First-principles data

Na2Au in I4/mcm
functional: r²SCAN
V/N: 24.9 Å^3/atom
observed: volume 25.31 Å³/atom (diffraction)

Hg2AsCl in R3m
functional: PW91
ΔHf: -0.33 eV/atom

PbGe in F-43m
functional: MS2
electronic DOS in a window of about ±0.2 eV centered on the Fermi energy: 0.150 states/eV per atom

Cu2FeSnS4 in Fmm2, +3.38% shear strain between [010] and [100]
functional: r²SCAN
max. atomic spin moment ms: 3.102 μ_B

MoVSn2Se8 in P2/m, at 4 GPa
functional: rev-vdW-DF2
electronic DOS in a window of about ±0.4 eV centered on the Fermi energy: 0.554 states/eV per atom

ZrCrN2 in P-6m2
functional: AM05
electronic DOS in a window of about ±0.2 eV centered on the Fermi energy: 0.570 states/eV per atom
spin polarisation of the electronic states near the Fermi level: 32.20 %
max. atomic spin moment ms: 1.643 μ_B

L10 NiZn in P4/mmm, biaxially strained by +1% in the (001) plane
functional: WC
electronic DOS in a window of about ±0.2 eV centered on the Fermi energy: 0.318 states/eV per atom
average Fermi velocity: 7.083 10⁵ m/s

Si2GeSn in P3m1, biaxially strained by -1% in the (0001) plane
functional: SevenNet-0 (machine-learned potential)
lowest zone-centre optic mode frequency (negative when imaginary): 75.40 cm^-1

IrCoNi2Si4 in Pm
functional: PET-OMat-S (machine-learned potential)
G_VRH: 73.56 GPa
E_Hill: 194.1 GPa

InScAsI in P-6m2
functional: PBE
electronic DOS in a window of about ±0.2 eV centered on the Fermi energy: 0.368 states/eV per atom

AlBNSb in P3m1
functional: SevenNet-0 (machine-learned potential)
remark: without LO-TO splitting
highest-frequency Γ mode without LO–TO splitting: 1155 cm^-1

Ba2Mn2Sb2O in P63/mmc
functional: AM05
net magnetic moment μ: 1.37 μB/atom

KScV2F10 in Pmma
functional: PBE+U
max. atomic spin moment ms: 1.900 μ_B

InS in I4/mcm, -0.75% axial strain in the [001] direction
functional: HSE06@PBE
computed band gap: 0.75 eV
observed: unstrained InS (orthorhombic, Pnnm): band gap 2.11 eV (single crystal, 10 K, optical absorption)

W3MoO12 in P4/mmm, biaxially strained by -2% in the (110) plane
functional: LDA
strain-induced change in total energy: 16.83 meV/atom
average in-plane stress (tensile positive): -9.914 GPa

HfGe3O8 in Amm2, on the lattice of HfZr3O8
functional: PBEsol
average nearest-neighbor distance: 1.925 Å
average Ge-site bond length (4 nearest neighbors): 1.941 Å

Sr2BiNbO6 in P4/mmm
functional: WC
computed band gap: 0.00 eV

CoAl in P63/mmc, (11-20)-layered antiferromagnetic order
functional: PBEsol
mass density: 5.992 g/cm^3
average nearest-neighbor distance: 2.467 Å
observed: CoAl (Pm-3m): density 6.04 g/cm³

wurtzite GaSb in P63mc, -2% biaxial strain in the (10-10) plane
functional: PET-OMat-S (machine-learned potential)
lowest zone-centre optic mode frequency (negative when imaginary): 35.69 cm^-1

Sn2PbSi5 in P-42m
functional: r²SCAN
computed Eg^dir: 0.227 eV

Sr2MgB2Se6 in C2/m
functional: PBEsol
mean first-shell distance at the Se site: 1.942 Å

SiCO4 in P2
functional: WC
computed Eg^dir: 6.550 eV

InGaPSb in Pm, +1.5% biaxial strain parallel to (001), zero out-of-plane strain
functional: PBE
average nearest-neighbor distance: 2.560 Å
min. Ga–1NN distance: 2.436 Å
longest Ga bond length in the first coordination shell: 2.736 Å

BAl2AsSb2 in P3m1
functional: PBE
remark: doubtful: the gap is so narrow that the bands may be crossed or inverted
computed Eg^dir: 0.077 eV